Within DFT (r2SCAN), PdPtNi4Mn2 (#47) ((001)-plane biaxial strain: +2.25%) is found to have an a of 3.756 angstrom, a unit cell dimension b of 3.779 angstrom, a unit-cell parameter c of 7.193 angstrom, a ρ_calc of 10.51 g/cm^3, a mean NN distance of 2.599 angstrom and a shortest Pd–neighbor distance in the first coordination shell of 2.599 angstrom.

Ga4Fe2Sc (#139) (8 GPa) was studied in DFT (PBEsol), where its relative change in volume ΔV/V_0 equals -5.370 %.

Cs4Cu2PSb (Amm2) was studied in evGW@r2SCAN, where its calculated minimum direct band gap equals 2.249 eV.

Al3NiPt2Hf3 (#189) (+2.4% strain applied along the [0001] axis) was studied in MS-PBEl (remark: doubtful: the k-mesh, or the interpolation on it, may be too coarse), where its strain energy per atom equals 1.840 meV atom⁻¹ and its tension-positive uniaxial stress equals 0.570 GPa.

Within DFT (r2SCAN), Sn3Ag3Y3SrBa2 (#44) ((100)-plane biaxial strain: +2%, cell clamped out of plane) is found to have an average DOS within approximately ±0.4 eV of the Fermi level of 0.527 states/eV per atom, a strain energy per atom of 6.791 meV atom⁻¹ and a ⟨σ_∥⟩ (tension positive) of 1.776 GPa.

Cu4PtRh3 (#10) was studied in OFR2, where its average DOS within approximately ±0.2 eV of the Fermi level equals 0.909 states/eV per atom.

Within DFT (r2SCAN), CrInCs2I6 (#225) (remark: not the ground state) is found to have a net spin moment of 0.30 μB/atom.

PdSc2Si2 (#12) (-1.2% strain applied along the [001] axis) was studied in DFT (r2SCAN), where its strain energy per atom equals 1.317 meV atom⁻¹ and its tension-positive uniaxial stress equals -2.037 GPa.

Within SevenNet-0 (machine-learned potential), CrCu3Al2 (Cmmm) is found to have a volume of 13.2 Å^3/atom.

Co5Ru4 (#139) was studied in DFT (PBEsol), where its average DOS within approximately ±0.2 eV of the Fermi level equals 1.228 states/eV per atom, its spin polarization near the Fermi level equals -6.88 %, its modulus of rigidity (Hill average) equals 178.6 GPa, its Young's modulus (Voigt–Reuss–Hill average) equals 445.6 GPa, its c11 equals 571.5 GPa and its c12 equals 115.8 GPa.

Within DFT (r2SCAN), Al2Rh3IrW2 (#42) is found to have an average DOS within approximately ±0.4 eV of the Fermi level of 0.314 states/eV per atom.

Within MACE-MPA-0 (machine-learned potential), AgNa2AsS4 (Pmn21) is found to have a volume of 25.9 Å^3/atom.

In the lab, Ta2SrBa3O9 (P63/m) shows a volume of 16.35 Å³/atom (diffraction). 6H-Ta2SrBa3O9 was studied in SevenNet-l3i5 (machine-learned potential), where its volume equals 17.1 Å^3/atom.

Within RPA@r2SCAN, BiTl3Te4 (#139) is found to have a formation enthalpy of -0.20 eV atom⁻¹.

When unstrained GaTe (C2/m) is measured, the volume is 29.94 Å³/atom (diffraction). rock-salt gallium(II) telluride (#225) (-0.5% strain applied along the [110] axis) was studied in DFT (LDA), where its volume equals 24.4 Å^3/atom.

Nb2ZrCaO8 (#119) (applied [110]–[001] shear of +4.5%) was studied in HLE17, where its calculated minimum direct band gap equals 3.530 eV.